| formula | symmetry | case | theory | remark | result | measured |
|---|---|---|---|---|---|---|
| ScIn2GaN4 (scandium indium gallium nitride) | #12 | under biaxial strain of +3% in the (010) plane | hybrid DFT (HSE06) | - | computed electronic band gap 1.55 eV | - |
| Ag1 O6 P3 | #10 | - | DFT (r2SCAN) | - | computed electronic band gap 1.33 eV | - |
| Ge1 Li2 N2 O2 Zr1 | #25 | - | RPA@r2SCAN | doubtful: the cell and its end members may not have kept one structure | alloy formation enthalpy from the Pmmn parent compounds LiGeNO and LiZrNO 128.3 meV/atom | - |
| CaPtFeSi2 (calcium platinum iron silicide) | #119 | - | hybrid DFT (HSE06) | - | bulk modulus K 130 GPa | - |
| cubic diindium trioxide | - | ε_biax = +2.4% in the (001) plane, all other strains zero | DFT (r2SCAN) | doubtful: two programs disagree under PBEsol | strain energy 16.89 meV/atom | - |
| Al3 As1 Ga1 N3 | #6 | - | r2SCAN+D3(BJ) | - | volume per atom 13.0 Å^3/atom | - |
| HfThI8 (hafnium thorium iodide) | #119 | - | hybrid DFT (HSE06) | - | volume per atom 38.7 Å^3/atom | - |
| CuInSiS4 | I-4 | on the lattice of CuInSiSe4 | DFT-PBEsol | doubtful | static εr 11.0 | - |
| spinel zinc gallium oxide | #227 | uniaxial strain ∥ [110]: +3% | SevenNet-0+D3(BJ) (machine-learned potential) | - | volume per atom 10.7 Å^3/atom | - |
| La2Au3Ga | Pmm2 | - | PET-OMAD-S (machine-learned potential) | doubtful: it relaxed to a cell whose proportions differ from the given one's by over 8%; without LO-TO splitting | highest optical phonon frequency at Γ 180 cm^-1 | - |
| Lu2N | I41/amd | - | DFT-PBEsol | - | elastic modulus C33 146.4 GPa; elastic modulus C44 74.16 GPa; Poisson's ratio from the Hill-averaged bulk and shear moduli 0.233; isotropic aggregate VP 4.184 km/s; S-wave velocity of the polycrystalline material 2.469 km/s; Debye temperature (elastic) 310.5 K | - |
| C2 Ge1 Si1 | #115 | under biaxial strain of +1.2% in the (001) plane | DFT (r2SCAN) | without LO-TO splitting | highest optical phonon frequency at Γ 775 cm^-1 | - |
| HgInSe | P-6m2 | - | MACE-MPA-0 (machine-learned potential) | - | lowest optical phonon frequency at Γ (imaginary shown as negative) 11.58 cm^-1 | - |
| defect chalcopyrite manganese gallium sulfide | - | ε_biax = +3% in the (001) plane, all other strains zero | PBEsol+DMFT | - | maximum long-time d-shell magnetic moment in the paramagnetic phase 4.805 Bohr magnetons; maximum short-time (τ = 0) d-shell moment 4.826 Bohr magnetons | - |
| CaNiGe (calcium nickel germanide) | #129 | - | DFT (r2SCAN) | - | volume per atom 19.1 Å^3/atom | - |
| MgTe | F-43m | +1.6% biaxial strain in the (001) plane | DFT-PBEsol | - | volume per atom 33.7 Å^3/atom | unstrained MgTe (P63mc): volume = 33.00 Å³/atom (diffraction) |